Relaxed structures from a DFT study of Mn on Ti's site in BaTiO3 (P4mm)

They can include metastable forms and reference structures, such as a clean host or a free molecule. Learned potentials proposed many of the starting structures, and made any amorphous part.

A periodic cell (Ba12MnO36Ti11, charge +3), relaxed in r2SCAN with forces of up to 0.17 eV/Å left:
60
Lattice="-3.972 -7.944 -4.1134 3.972 -7.944 4.1134 -7.944 3.972 4.1134" pbc="T T T"
Ti -6.097 -5.965 -2.139
O -1.984 -11.901 -2.027
O -3.948 -9.897 -2.013
O -5.911 -7.918 -2.004
O -1.985 -7.713 -2.038
O -7.929 -5.966 -2.012
O -3.72 -5.95 -2.031
O -1.977 -4.201 -2.037
Ba -3.956 -7.92 -0.017
Ba -0.035 -7.929 -0.028
Ba -7.929 -3.992 -0.044
Ba -3.95 -3.993 -0.012
Ba -0.031 -4.007 -0.03
O -1.947 -13.898 0.14
O -5.956 -9.922 0.066
O -1.986 -9.917 0.097
O -9.931 -5.929 0.142
O -5.938 -5.95 0.105
O -1.969 -1.997 0.091
O -1.979 -5.957 0.2
O -5.993 -1.994 0.155
Mn -9.93 -1.986 1.804
Ti -5.975 -9.928 1.868
Ti -1.913 -1.998 1.949
Ti -2.011 -9.928 1.955
Ti -9.917 -6.08 1.974
Ti -5.951 -5.956 1.959
Ti -1.995 -5.96 1.988
Ti -5.824 -1.987 1.98
O -5.973 -11.91 2.108
O -1.945 -11.931 2.116
O 0.029 -9.962 2.121
O -7.932 -9.928 2.09
O -3.973 -9.942 2.097
O -1.97 -7.96 2.134
O 1.988 -7.954 2.095
O -5.959 -7.946 2.1
O 0.046 -5.957 2.136
O -7.964 -5.932 2.109
O -3.978 -5.949 2.126
O -5.992 -3.956 2.128
O -1.961 -3.934 2.126
O -8.182 -1.996 2.074
O -3.982 -1.978 2.085
O -5.995 -0.016 2.136
Ba -7.967 -7.933 4.079
Ba -3.958 -7.929 4.068
Ba -0.015 -7.939 4.093
Ba -3.978 -3.982 4.075
Ba -0.011 -3.989 4.101
Ba -3.962 0.003 4.08
O -5.955 -9.929 4.243
O -5.979 -1.988 4.222
O -5.964 -5.992 4.273
O -2.001 -5.961 4.255
Ti -2.071 -5.96 6.089
Ti -5.993 -5.84 6.1
Ti -5.98 -1.991 6.062
O -3.988 -5.988 6.238
Ba -3.992 -3.974 8.193

A periodic cell (Ba12MnO36Ti11, charge +3, atomic moments summing to 1.9 μB), relaxed in r2SCAN with forces of up to 0.27 eV/Å left:
60
Lattice="-3.972 -7.944 -4.1134 3.972 -7.944 4.1134 -7.944 3.972 4.1134" pbc="T T T"
Ti -6.076 -5.966 -2.142
O -1.981 -11.894 -2.029
O -3.95 -9.896 -2.014
O -5.915 -7.922 -2.005
O -1.984 -7.741 -2.047
O -7.919 -5.961 -2.012
O -3.744 -5.959 -2.032
O -1.982 -4.173 -2.042
Ba -0.025 -11.906 -0.026
Ba -3.948 -7.92 -0.017
Ba -0.044 -7.934 -0.03
Ba -7.926 -3.986 -0.037
Ba -3.95 -3.997 -0.016
Ba -0.034 -4.002 -0.036
O -1.946 -13.9 0.138
O -5.959 -9.919 0.066
O -1.982 -9.916 0.101
O -5.939 -5.952 0.108
O -9.929 -5.929 0.136
O -5.989 -1.994 0.149
O -1.971 -1.999 0.095
O -1.978 -5.956 0.222
Mn -9.926 -1.983 1.774
Ti -5.975 -9.927 1.869
Ti -2.017 -9.928 1.955
Ti -9.916 -6.057 1.964
Ti -5.95 -5.956 1.957
Ti -1.998 -5.963 2.002
Ti -5.839 -1.989 1.972
Ti -1.915 -1.999 1.951
O -5.968 -11.906 2.109
O -1.945 -11.928 2.119
O 0.029 -9.962 2.123
O -7.927 -9.929 2.09
O -3.971 -9.94 2.1
O -1.967 -7.96 2.143
O 1.989 -7.958 2.095
O -5.97 -7.946 2.106
O -3.986 -5.954 2.134
O 0.05 -5.956 2.139
O -7.967 -5.933 2.107
O -5.997 -3.959 2.128
O -1.963 -3.936 2.133
O -8.156 -1.992 2.071
O -3.99 -1.982 2.091
O -5.99 -0.011 2.133
Ba -3.964 -7.936 4.076
Ba -0.013 -7.949 4.1
Ba -3.982 -3.987 4.075
Ba -0.001 -3.977 4.103
Ba -3.966 0.008 4.076
O -5.957 -9.926 4.226
O -5.98 -1.989 4.228
O -5.969 -5.99 4.266
O -1.996 -5.961 4.26
Ti -2.067 -5.963 6.091
Ti -5.999 -5.858 6.09
Ti -5.98 -1.989 6.067
O -3.984 -5.986 6.234
Ba -3.988 -3.976 8.195

A periodic cell (Ba12MnO36Ti11, charge +1, atomic moments summing to 2 μB), relaxed in r2SCAN with forces of up to 0.17 eV/Å left:
60
Lattice="-3.972 -7.944 -4.1134 3.972 -7.944 4.1134 -7.944 3.972 4.1134" pbc="T T T"
Ti -6.071 -5.961 -2.12
O -1.975 -11.89 -2.015
O -3.972 -9.928 -2.019
O -5.932 -7.933 -1.993
O -7.91 -5.959 -2.006
O -3.755 -5.953 -1.961
Ba -3.953 -7.927 -0.041
Ba -7.949 -3.955 -0.003
Ba -3.956 -3.983 -0.037
O -1.941 -13.897 0.148
O -5.955 -9.927 0.072
O -1.987 -9.921 0.111
O -9.924 -5.957 0.097
O -5.941 -5.955 0.096
O -5.993 -1.981 0.143
O -1.981 -1.984 0.108
O -1.978 -5.956 0.151
Ti -5.99 -9.938 1.886
Ti -9.925 -5.981 1.937
Mn -9.922 -2.004 1.915
Ti -1.928 -1.998 1.95
Ti -2.027 -9.936 1.955
Ti -5.976 -5.971 1.955
Ti -2.022 -5.973 1.975
Ti -5.864 -1.994 1.979
O -5.938 -11.904 2.109
O -1.951 -11.923 2.123
O -7.905 -9.922 2.098
O -3.958 -9.937 2.106
O 0.015 -9.922 2.113
O -5.94 -7.947 2.103
O -1.976 -7.944 2.122
O 1.998 -7.931 2.102
O -7.933 -5.963 2.092
O -3.968 -5.951 2.113
O 0.035 -5.95 2.123
O -5.976 -3.96 2.115
O -1.984 -3.952 2.116
O -9.922 -3.928 2.054
O -8.123 -1.984 2.137
O -4 -1.978 2.095
O -9.921 -0.011 2.063
O -5.975 -0.002 2.123
Ba -7.954 -7.953 4.096
Ba -3.985 -7.954 4.097
Ba -0.006 -7.944 4.077
Ba -7.974 -3.972 4.071
Ba -3.987 -3.986 4.088
Ba -0.003 -3.983 4.08
Ba -7.968 -0.02 4.075
Ba -3.984 -0.002 4.097
O -5.963 -5.952 4.215
O -1.987 -5.958 4.237
O -5.971 -1.985 4.208
O -5.952 -9.929 4.295
Ti -6.016 -5.996 6.057
Ti -2.073 -5.963 6.08
Ti -6.003 -2.021 6.058
O -3.957 -5.945 6.22
Ba -3.976 -3.957 8.209

A periodic cell (Ba12MnO36Ti11, charge -1, atomic moments summing to 3.9 μB), relaxed in r2SCAN with forces of up to 0.11 eV/Å left:
60
Lattice="-3.972 -7.944 -4.1134 3.972 -7.944 4.1134 -7.944 3.972 4.1134" pbc="T T T"
Ti -5.951 -5.957 -2.153
Mn -1.988 -5.959 -2.052
O -1.979 -11.935 -1.997
O -3.972 -9.951 -2.01
O -5.981 -7.956 -2.008
O -1.983 -8.021 -1.99
O -4.095 -5.953 -1.983
O -7.978 -5.944 -1.999
O -1.981 -3.892 -1.997
Ba -3.979 -7.948 -0.042
O -1.989 -5.96 0.033
Ba -3.98 -3.974 -0.043
Ba -7.986 -3.949 -0.007
O -2.012 -13.9 0.101
O -5.952 -9.934 0.118
O -1.99 -9.944 0.117
O -9.934 -5.971 0.109
O -5.983 -5.962 0.123
O -5.938 -1.982 0.091
O -1.982 -1.969 0.099
Ti -2.002 -5.964 1.932
Ti -2.011 -1.981 1.939
Ti -5.96 -9.932 1.953
Ti -1.989 -9.94 1.962
Ti -5.983 -5.96 1.965
Ti -9.952 -5.942 1.968
Ti -5.977 -1.99 1.956
O -5.954 -11.898 2.112
O -2.018 -11.897 2.112
O -7.924 -9.928 2.113
O -3.978 -9.918 2.11
O -0.01 -9.914 2.091
O -5.946 -7.95 2.116
O -1.989 -7.925 2.087
O 1.992 -7.918 2.113
O -7.922 -5.978 2.113
O -3.947 -5.971 2.076
O -0.008 -5.96 2.07
O -5.924 -3.984 2.097
O -1.983 -3.986 2.081
O -7.822 -1.991 2.127
O -3.933 -1.998 2.108
O -5.932 0.014 2.094
Ba -7.921 -11.886 4.103
Ba -7.923 -7.974 4.105
Ba -3.996 -7.968 4.103
Ba -0.005 -7.939 4.072
Ba -7.94 -3.978 4.078
Ba -3.973 -3.984 4.081
Ba -0.002 -3.98 4.076
Ba -7.942 -0.001 4.072
Ba -3.983 0.002 4.086
O -1.986 -5.95 4.211
O -5.948 -5.944 4.211
O -5.927 -1.985 4.227
O -5.955 -9.929 4.322
Ti -5.947 -5.976 6.077
Ti -1.974 -5.963 6.071
Ti -5.957 -1.987 6.078
O -3.962 -5.938 6.215

A periodic cell (Ba12MnO36Ti11, charge -3), relaxed in r2SCAN with forces of up to 0.23 eV/Å left:
60
Lattice="-3.972 -7.944 -4.1134 3.972 -7.944 4.1134 -7.944 3.972 4.1134" pbc="T T T"
Ti -5.881 -5.952 -2.115
O -3.975 -9.938 -2.029
O -1.985 -7.988 -2.046
O -5.967 -7.937 -2.028
O -7.981 -5.951 -2.011
O -4.018 -5.951 -2.034
Mn -1.984 -5.957 -2.031
O -5.958 -9.929 0.009
Ba -3.987 -7.952 -0.031
Ba -7.963 -3.957 -0.004
Ba -3.97 -3.965 -0.031
O -5.956 -1.976 0.048
O -1.996 -13.89 0.084
O -1.979 -9.931 0.074
O -9.93 -5.964 0.068
O -1.993 -5.963 0.064
O -5.963 -5.943 0.08
O -1.986 -1.981 0.078
Ti -1.994 -5.963 1.93
Ti -1.977 -9.93 1.986
Ti -5.965 -5.957 1.993
Ti -9.942 -5.898 1.991
Ti -6.037 -1.986 1.968
Ti -2.015 -1.986 2.045
O -5.959 -11.915 2.075
O -1.999 -11.9 2.093
O 1.99 -11.871 2.071
O -7.955 -9.925 2.076
Ti -5.948 -9.93 2.12
O -3.966 -9.923 2.064
O -0.014 -9.919 2.083
O -5.951 -7.931 2.068
O -1.995 -7.946 2.078
O 1.986 -7.913 2.088
O -7.929 -5.964 2.09
O -3.971 -5.961 2.077
O -0.014 -5.963 2.078
O -5.944 -3.975 2.085
O -1.991 -3.988 2.069
O 1.983 -4.004 2.088
O -7.9 -1.987 2.064
O -3.95 -1.991 2.077
O -5.953 -0.004 2.089
O -5.957 -9.926 4.037
Ba -7.935 -11.905 4.111
Ba -7.92 -7.954 4.109
Ba -3.995 -7.951 4.113
Ba 0.011 -7.939 4.095
Ba -7.943 -3.973 4.081
Ba -3.958 -3.964 4.106
Ba -0.015 -3.965 4.093
Ba -7.951 0.012 4.087
Ba -3.962 -0.006 4.101
O -1.994 -5.971 4.213
O -5.953 -5.945 4.169
O -5.967 -1.985 4.182
Ti -5.944 -6.016 6.122
Ti -1.959 -5.958 6.092
Ti -5.956 -1.984 6.081
O -3.968 -5.95 6.212

A periodic cell (Ba12MnO36Ti11, charge -3, atomic moments summing to 3.9 μB), relaxed in r2SCAN with forces of up to 0.17 eV/Å left:
60
Lattice="-3.972 -7.944 -4.1134 3.972 -7.944 4.1134 -7.944 3.972 4.1134" pbc="T T T"
Ti -5.938 -5.953 -2.135
O -1.994 -11.94 -2.01
O -3.963 -9.956 -2.02
O -1.989 -8.062 -2.023
O -5.978 -7.935 -2.021
O -7.978 -5.952 -1.991
O -4.083 -5.951 -1.998
O -5.948 -9.923 0.011
Ba -3.96 -7.939 -0.028
Ba -7.961 -3.961 -0.004
Ba -3.943 -3.982 -0.023
O -2.002 -13.894 0.087
O -1.97 -9.943 0.099
O -9.936 -5.986 0.077
O -5.969 -5.945 0.1
O -5.937 -1.995 0.068
O -1.978 -1.97 0.1
O -1.989 -5.969 0.183
Ti -1.981 -9.926 1.988
Ti -9.929 -5.951 1.976
Ti -5.947 -5.958 1.984
Ti -1.98 -5.964 2.016
Mn -9.92 -1.988 2.017
Ti -5.969 -1.99 1.971
Ti -1.997 -1.99 2.044
O -2.012 -11.905 2.104
O 1.983 -11.799 2.097
Ti -5.942 -9.928 2.069
O -3.963 -9.926 2.064
O -0.01 -9.909 2.098
O -2 -7.952 2.122
O -5.959 -7.931 2.058
O 1.977 -7.913 2.108
O -7.937 -5.985 2.108
O -3.985 -5.965 2.135
O -0.007 -5.962 2.126
O -5.948 -3.975 2.083
O -1.994 -3.976 2.112
O -7.834 -1.99 2.111
O -3.956 -1.991 2.108
O -5.952 0.003 2.082
O -5.966 -9.929 3.976
Ba -7.938 -11.902 4.11
Ba -7.93 -7.959 4.103
Ba -3.989 -7.96 4.116
Ba 0.014 -7.954 4.105
Ba -7.954 -3.961 4.082
Ba -3.966 -3.96 4.106
Ba -0.001 -3.964 4.103
Ba -7.967 -0.016 4.085
Ba -3.961 -0.014 4.101
O -1.989 -5.97 4.214
O -5.963 -5.932 4.201
O -5.956 -1.985 4.211
Ti -5.949 -5.963 6.107
Ti -1.968 -5.959 6.104
Ti -5.949 -1.983 6.095
O -3.975 -5.932 6.225
O -1.992 -3.982 6.169
O -3.993 -1.986 6.181

A periodic cell (Ba12MnO36Ti11, charge -2, atomic moments summing to 4.8 μB), relaxed in r2SCAN with forces of up to 0.19 eV/Å left:
60
Lattice="-3.972 -7.944 -4.1134 3.972 -7.944 4.1134 -7.944 3.972 4.1134" pbc="T T T"
Ti -5.937 -5.964 -2.151
O -1.984 -11.944 -1.995
O -3.962 -9.959 -2.015
O -1.982 -8.066 -2.013
O -5.975 -7.932 -2.006
O -7.978 -5.944 -1.992
O -4.09 -5.945 -1.999
O -5.949 -9.921 0.041
Ba -3.967 -7.948 -0.035
Ba -7.972 -3.968 -0.014
Ba -3.946 -3.982 -0.034
O -2.005 -13.894 0.099
O -1.969 -9.942 0.11
O -9.938 -5.987 0.087
O -5.97 -5.939 0.114
O -5.937 -1.995 0.086
O -1.981 -1.971 0.131
O -1.994 -5.967 0.183
Ti -1.983 -9.937 1.967
Ti -5.962 -5.965 1.967
Ti -1.987 -5.969 1.997
Ti -9.944 -5.95 1.96
Mn -9.927 -1.994 2.002
Ti -5.978 -2 1.956
Ti -2.004 -1.995 2.028
O -5.954 -11.921 2.067
O -2.01 -11.891 2.115
O 1.986 -11.791 2.108
Ti -5.955 -9.94 2.061
O -3.956 -9.92 2.065
O -0.01 -9.902 2.098
O -5.946 -7.921 2.07
O -1.996 -7.947 2.134
O 1.985 -7.905 2.123
O -7.922 -5.983 2.104
O -3.979 -5.964 2.129
O -0.01 -5.96 2.121
O -5.931 -3.969 2.1
O -1.99 -3.976 2.126
O -7.829 -1.985 2.101
O -3.946 -1.989 2.109
O -5.937 0.009 2.099
O -5.959 -9.927 3.972
Ba -7.937 -11.907 4.102
Ba -7.93 -7.964 4.096
Ba -3.994 -7.962 4.108
Ba 0.013 -7.955 4.097
Ba -7.958 -3.963 4.074
Ba -3.968 -3.96 4.104
Ba -0.006 -3.963 4.098
Ba -7.969 -0.011 4.076
Ba -3.967 -0.016 4.096
O -1.991 -5.973 4.227
O -5.964 -5.93 4.209
O -5.964 -1.985 4.221
Ti -5.953 -5.968 6.084
Ti -1.973 -5.973 6.087
Ti -5.957 -1.984 6.081
O -3.966 -5.928 6.22
O -3.983 -1.983 6.18

A periodic cell (Ba12MnO36Ti11, atomic moments summing to 2.9 μB), relaxed in r2SCAN with forces of up to 0.14 eV/Å left:
60
Lattice="-3.972 -7.944 -4.1134 3.972 -7.944 4.1134 -7.944 3.972 4.1134" pbc="T T T"
Ti -5.985 -5.962 -2.153
O -1.972 -11.888 -2.002
O -3.971 -9.926 -2.01
O -5.949 -7.944 -2.005
O -1.979 -7.893 -2.001
O -7.907 -5.953 -2.016
O -3.919 -5.955 -2.007
O -1.973 -3.984 -2
Ba -3.973 -7.937 -0.05
Ba -3.981 -3.978 -0.038
Ba -7.98 -3.949 -0.002
O -1.979 -13.897 0.109
O -5.959 -9.93 0.1
O -1.985 -9.924 0.108
O -9.921 -5.953 0.113
O -5.956 -5.958 0.112
O -1.982 -5.954 0.078
O -5.961 -1.982 0.105
O -1.98 -1.982 0.099
Ti -5.994 -9.937 1.927
Ti -2.023 -5.974 1.945
Ti -1.995 -1.994 1.94
Ti -2.026 -9.943 1.955
Ti -9.942 -5.988 1.962
Ti -5.987 -5.969 1.956
Mn -9.941 -2.002 2.034
Ti -5.983 -1.997 1.953
O -5.938 -11.903 2.11
O -1.97 -11.906 2.109
O -7.919 -9.922 2.102
O -3.952 -9.925 2.099
O 0.027 -9.924 2.107
O -5.946 -7.944 2.111
O -1.971 -7.93 2.102
O 2.005 -7.931 2.11
O -7.933 -5.954 2.106
O -3.955 -5.959 2.091
O 0.02 -5.952 2.095
O -5.953 -3.971 2.111
O -1.98 -3.97 2.097
O -7.959 -1.981 2.103
O -3.976 -1.984 2.093
O -5.949 0.01 2.109
Ba -7.915 -11.888 4.119
Ba -7.925 -7.975 4.115
Ba -4.005 -7.97 4.106
Ba -0.012 -7.944 4.088
Ba -7.959 -3.977 4.076
Ba -3.984 -3.981 4.077
Ba -0.01 -3.981 4.079
Ba -7.95 -0.007 4.08
Ba -3.986 -0.001 4.075
O -5.947 -5.957 4.227
O -1.983 -5.952 4.218
O -5.954 -1.984 4.226
O -5.95 -9.926 4.322
Ti -5.994 -5.995 6.077
Ti -2.029 -5.966 6.064
Ti -5.991 -2.025 6.071
O -3.944 -5.95 6.22

A periodic cell (Ba12MnO36Ti11, charge +2, atomic moments summing to 1 μB), relaxed in r2SCAN:
60
Lattice="-3.972 -7.944 -4.1134 3.972 -7.944 4.1134 -7.944 3.972 4.1134" pbc="T T T"
Ti -6.068 -5.965 -2.139
O -1.982 -11.893 -2.02
O -3.96 -9.912 -2.014
O -5.932 -7.929 -2.007
O -1.984 -7.768 -2.05
O -7.913 -5.959 -2.008
O -3.767 -5.957 -2.038
O -1.98 -4.149 -2.044
Ba -0.01 -11.905 -0.007
Ba -3.95 -7.913 -0.041
Ba -7.927 -3.977 -0.017
Ba -3.953 -3.997 -0.042
O -1.949 -13.898 0.132
O -5.958 -9.919 0.068
O -1.987 -9.914 0.097
O -5.939 -5.954 0.104
O -9.926 -5.932 0.134
O -5.987 -1.991 0.146
O -1.975 -1.999 0.091
O -1.982 -5.956 0.21
Mn -9.927 -1.985 1.795
Ti -5.979 -9.927 1.876
Ti -1.915 -2.003 1.948
Ti -2.02 -9.93 1.955
Ti -9.911 -6.05 1.969
Ti -5.952 -5.962 1.957
Ti -2.004 -5.969 1.999
Ti -5.849 -1.994 1.974
O -5.959 -11.907 2.115
O -1.959 -11.923 2.114
O -7.932 -9.928 2.098
O -3.97 -9.935 2.097
O 0.022 -9.944 2.12
O -1.974 -7.957 2.137
O 1.99 -7.959 2.101
O -5.959 -7.949 2.107
O -3.983 -5.955 2.131
O 0.046 -5.956 2.138
O -7.96 -5.946 2.108
O -5.978 -3.967 2.128
O -1.973 -3.941 2.128
O -8.133 -1.99 2.071
O -3.995 -1.985 2.09
O -5.975 -0.007 2.135
Ba -3.966 -7.938 4.093
Ba -0.017 -7.943 4.099
Ba -7.983 -3.952 4.064
Ba -3.976 -3.979 4.083
Ba -0.013 -3.982 4.102
Ba -7.975 -0.036 4.065
Ba -3.967 0.001 4.084
O -5.951 -9.926 4.227
O -5.976 -1.989 4.224
O -5.963 -5.983 4.264
O -1.995 -5.96 4.255
Ti -2.069 -5.961 6.091
Ti -6.007 -5.867 6.094
Ti -5.984 -1.99 6.065
O -3.976 -5.973 6.235
Ba -3.979 -3.971 8.216

A periodic cell (Ba12MnO36Ti11, charge +2, atomic moments summing to 1 μB), relaxed in r2SCAN with forces of up to 0.24 eV/Å left:
60
Lattice="-3.972 -7.944 -4.1134 3.972 -7.944 4.1134 -7.944 3.972 4.1134" pbc="T T T"
Ba -3.992 -7.931 -4.094
Ti -6.084 -5.948 -2.154
Mn -2.115 -5.944 -2.187
O -1.976 -11.883 -1.993
O -3.9 -9.857 -1.98
O -5.936 -7.894 -2
O -7.933 -5.933 -2.007
O -3.858 -5.941 -2.043
O -1.917 -7.652 -1.932
O -1.913 -4.245 -1.924
Ba -0.016 -11.894 0.021
Ba -4 -7.917 -0.009
Ba -0.026 -7.905 0.002
Ba -3.995 -3.966 -0.006
Ba -0.029 -3.986 0.003
Ba -7.978 -3.949 -0.014
O -1.993 -13.876 0.115
O -5.972 -9.908 0.099
O -1.977 -9.896 0.116
O -5.965 -5.939 0.126
O -5.959 -1.978 0.117
O -1.969 -1.987 0.093
O -9.92 -5.907 0.172
O -2.005 -5.948 0.181
Ti -6.02 -9.908 1.91
Ti -2.045 -9.917 1.982
Ti 1.942 -9.78 2.023
Ti -9.963 -6.061 2.013
Ti -2.04 -5.952 1.992
Ti -6.001 -5.921 1.971
Ti -6.038 -1.96 1.96
Ti -2.044 -1.983 1.963
O -5.975 -11.888 2.133
O -1.974 -11.912 2.126
O 0.055 -9.969 2.14
O -7.936 -9.911 2.126
O -3.966 -9.922 2.114
O -5.968 -7.947 2.128
O -1.971 -7.947 2.141
O 1.991 -7.935 2.123
O -3.965 -5.952 2.134
O -7.942 -5.91 2.143
O 0.037 -5.942 2.136
O -5.939 -3.968 2.128
O -1.957 -3.931 2.128
O -7.893 -1.976 2.087
O -3.922 -1.959 2.099
O -5.95 0.031 2.136
Ba -4.011 -7.938 4.101
Ba -0.046 -7.934 4.117
Ba -3.998 -3.951 4.081
Ba -0.037 -3.951 4.113
Ba -3.988 0.014 4.084
O -5.992 -9.917 4.326
O -5.956 -5.981 4.299
O -2.015 -5.937 4.259
O -5.961 -1.968 4.267
Ti -2.074 -5.944 6.097
Ti -6.001 -1.966 6.102
O -3.983 -5.978 6.261

A periodic cell (Ba12MnO36Ti11, charge -1, atomic moments summing to 3.9 μB), relaxed in r2SCAN with forces of up to 0.10 eV/Å left:
60
Lattice="-3.972 -7.944 -4.1134 3.972 -7.944 4.1134 -7.944 3.972 4.1134" pbc="T T T"
Mn -2.023 -5.968 -2.059
Ti -5.977 -5.944 -2.143
O -1.999 -11.89 -2.001
O -3.96 -9.925 -2.01
O -5.976 -7.927 -2.002
O -2.005 -7.918 -2.029
O -7.958 -5.963 -2.007
O -3.98 -5.957 -2.026
O -2.012 -3.977 -2.016
Ba -0.022 -11.933 -0.01
O -5.98 -9.92 0.014
Ba -4.006 -7.94 -0.021
Ba -0.044 -7.939 -0.023
Ba -8.002 -3.963 -0.02
Ba -3.988 -3.972 -0.011
Ba -0.062 -3.971 -0.01
O -2.002 -13.892 0.116
O -1.983 -9.916 0.105
O -9.949 -5.956 0.111
O -5.974 -5.93 0.106
O -5.993 -1.995 0.119
O -2.007 -1.993 0.137
O -2.007 -5.965 0.209
Ti -2.04 -9.918 1.963
Ti -9.983 -5.958 1.971
Ti -6.012 -5.956 1.958
Ti -2.046 -5.954 2.021
Ti -6.031 -1.988 1.968
O -1.996 -11.911 2.114
Ti -6.026 -9.929 2.068
O -3.958 -9.931 2.052
O -0.007 -9.93 2.12
O -1.996 -7.959 2.144
O -5.979 -7.913 2.06
O 1.966 -7.925 2.122
O -3.994 -5.956 2.141
O -0.003 -5.955 2.143
O -7.942 -5.945 2.107
O -5.98 -3.959 2.124
O -2.004 -3.976 2.144
O -7.984 -1.987 2.081
O -4 -1.984 2.106
Ti -2.049 -1.982 2.056
O -5.985 -0.012 2.125
O -5.98 -9.926 3.941
Ba -4.032 -7.962 4.103
Ba -0.019 -7.962 4.113
Ba 3.943 -7.94 4.115
Ba -4.017 -3.961 4.109
Ba -0.036 -3.959 4.107
Ba -4.003 -0.006 4.099
O -2.014 -5.984 4.236
O -6.018 -1.979 4.23
O -5.99 -5.958 4.251
Ti -6.007 -5.99 6.107
Ti -2.03 -5.961 6.086
Ti -6.02 -2.002 6.084
O -3.988 -5.962 6.23
O -2.012 -3.996 6.172
O -4.003 -1.979 6.168

A periodic cell (Ba26MnO78Ti25, charge -1, atomic moments summing to 3.9 μB), relaxed in r2SCAN with forces of up to 0.15 eV/Å left:
130
Lattice="11.9159 3.972 0 0 11.9159 -4.1134 3.972 0 12.3402" pbc="T T T"
Ti 1.967 9.947 -2.164
Ti 5.935 9.931 -2.155
Ti 9.917 9.928 -2.155
Ti 9.908 13.902 -2.156
O 5.943 7.945 -2.004
O 1.977 7.962 -2.01
O 3.963 9.938 -2.005
O 7.933 9.933 -2.004
O 11.906 9.935 -2.008
O 1.975 11.931 -2.037
O 5.942 11.916 -2.001
O 9.919 11.917 -2.001
O 7.933 13.901 -2.006
O 11.906 13.907 -2.008
O 1.977 1.983 -0.18
Ba 3.937 3.943 -0.028
Ba 7.928 3.967 -0.027
Ba 3.954 7.939 -0.03
Ba 7.932 7.937 -0.028
Ba 11.929 7.915 -0.028
Ba 3.949 11.931 -0.027
Ba 7.92 11.923 -0.024
Ba 11.91 11.913 -0.033
O 5.946 1.983 0.117
O 5.94 5.948 0.111
O 1.975 5.955 0.109
O 9.918 5.954 0.106
O 1.977 9.937 0.113
O 5.942 9.925 0.109
O 9.924 9.924 0.11
O 9.927 13.902 0.11
Ti 9.918 9.925 1.95
Mn 1.973 1.98 2.013
Ti 5.914 1.982 1.963
Ti 1.975 5.924 1.95
Ti 5.946 5.949 1.953
Ti 9.941 5.952 1.95
Ti 1.972 9.923 1.958
Ti 5.941 9.925 1.955
Ti 9.918 13.899 1.955
O 3.952 1.984 2.081
O 1.976 3.957 2.076
O 5.943 3.968 2.109
O 9.922 3.972 2.108
O 3.961 5.947 2.106
O 7.938 5.952 2.102
O 11.913 5.955 2.075
O 1.976 7.937 2.104
O 5.947 7.935 2.101
O 9.924 7.941 2.105
O 3.964 9.924 2.104
O 7.937 9.924 2.102
O 11.907 9.92 2.104
O 5.947 11.901 2.102
O 9.923 11.911 2.104
O 7.949 13.898 2.099
O 11.911 13.897 2.103
O 13.89 15.875 2.132
Ba 3.954 3.949 4.085
Ba 7.923 3.961 4.087
Ba 11.919 3.978 4.077
Ba 3.957 7.933 4.079
Ba 7.936 7.936 4.077
Ba 11.917 7.926 4.076
Ba 3.974 11.921 4.094
Ba 7.918 11.923 4.085
Ba 11.907 11.904 4.08
O 5.936 1.983 4.244
O 5.944 5.954 4.219
O 9.928 5.954 4.224
O 5.947 9.906 4.207
O 9.924 9.923 4.223
O 13.89 9.913 4.227
O 9.939 13.896 4.214
O 13.891 13.89 4.227
O 1.968 1.986 4.307
Ti 5.937 1.984 6.125
Ti 5.943 5.959 6.066
Ti 9.918 5.953 6.07
Ti 13.884 5.951 6.117
Ti 5.943 9.932 6.054
Ti 9.912 9.928 6.063
Ti 13.888 9.918 6.074
Ti 9.907 13.896 6.06
Ti 13.885 13.899 6.069
O 3.962 1.984 6.239
O 5.948 3.979 6.216
O 9.922 3.969 6.219
O 3.961 5.954 6.218
O 7.935 5.955 6.215
O 11.889 5.956 6.24
O 5.948 7.936 6.213
O 9.919 7.942 6.219
O 13.889 7.952 6.247
O 3.965 9.923 6.217
O 7.936 9.924 6.214
O 11.905 9.927 6.22
O 5.948 11.882 6.166
O 9.922 11.911 6.217
O 13.892 11.911 6.223
O 11.915 13.898 6.22
Ba 3.976 3.962 8.21
Ba 7.917 3.958 8.2
Ba 11.9 3.965 8.203
Ba 3.96 7.948 8.197
Ba 7.929 7.947 8.196
Ba 11.896 7.948 8.205
Ba 7.907 11.938 8.2
Ba 11.896 11.919 8.199
O 5.954 1.983 8.281
O 5.947 5.979 8.326
O 9.91 5.957 8.341
O 13.868 5.957 8.338
O 5.948 9.931 8.332
O 9.913 9.934 8.342
O 13.889 9.935 8.344
O 13.894 13.903 8.341
Ti 5.946 5.953 10.172
Ti 9.913 5.951 10.183
Ti 13.893 5.954 10.184
O 3.931 1.984 10.28
Ti 5.944 1.982 10.267
O 7.968 1.982 10.281
O 5.948 4.004 10.281
O 9.92 3.968 10.334
O 13.888 3.969 10.335
O 7.93 5.962 10.335
O 11.893 5.957 10.335
O 13.887 7.945 10.336
Ba 3.984 0.02 12.314
